Computed values

## RuSe2 (Pa-3)
MS2 results
lattice constant a: 5.946 Å
observed: a = 5.93 Å (C2 (pyrite type), diffraction)

## Rb2CuVS4 (Fddd)
rVV10 results
lattice constant a: 5.466 Å
unit-cell edge length b: 13.260 Å
lattice parameter c: 23.187 Å
observed: a = 5.448, b = 13.31, c = 23.431 Å (X-ray diffraction, on the paper's own axes)

## alpha-CsCl (Pm-3m)
LDA results
vL: 3.13 km s⁻¹
shear sound velocity: 1.78 km s⁻¹
Debye characteristic temperature: 187 K
observed: longitudinal speed of sound = 2.809 km/s (CsCl type, 298 K, Hill average from single-crystal constants, ultrasonic pulse), transverse speed of sound = 1.585 km/s (CsCl structure, polycrystal, derived from elastic constants and density, VRH average), Debye temperature = 159 K (CsCl structure, 298 K, from elastic constants, from room-temperature elastic constants)

## wurtzite BeO
HSE06 results
theoretical electronic band gap: 9.58 eV
observed: band gap = 10.6 eV

## beta-RuP4
LDA results
formation energy from the elements: -0.55 eV/atom

## γ-CuI
r2SCAN results
high-frequency dielectric constant ε∞: 5.70
observed: electronic permittivity = 5.5 (optical dielectric constant)

## 2-MnP4
PBE results
Mn spin magnetic moment ms: 0.00 μ_B

## O3-LiVO2
r2SCAN+D4 results
lattice constant a: 2.882 Å
lattice parameter c: 14.514 Å
observed: a = 2.83, c = 14.87 Å (298 K)

## α-Mg3Bi2 (P-3m1)
r2SCAN0 results
atomic volume: 27.5 Å³/atom

## Ba9SrTi10O30 (P4)
revPBE+D3 results
lattice constant a: 8.874 Å
lattice parameter c: 8.152 Å

## VCl3 (R-3)
PBEsol results
formation energy from the elements: -1.31 eV/atom
observed: formation enthalpy = -580.8 kJ/mol, or -1.505 eV/atom (298 K, standard value quoted from the CRC Handbook)

## Cs2AgF4 (Cmce)
r2SCAN+D3 results
formation energy from the elements: -2.34 eV/atom

## chalcopyrite CuGaS2 (I-42d)
PBEsol results
remark: of the electrons alone, at long wavelengths
RI: 2.98
n_max − n_min: 0.00179
observed: refractive index = 2.67 (chalcopyrite), size of the birefringence = 0.0057 (ne < no)

## zircon-type LuPO4 (I41/amd)
PBE0 results
theoretical smallest direct gap: 8.74 eV
observed: band gap = 8.27 eV (approximate)

## terbium iron garnet (Tb3Fe5O12)
HSE06+D3 results
remark: 4f moments left out
net magnetic moment μ: 0.25 Bohr magnetons per atom
observed: saturation moment per atom = 0.91 μB (garnet, 0 K)

## ErPdSb (F-43m)
LAK results
bulk modulus K: 89 GPa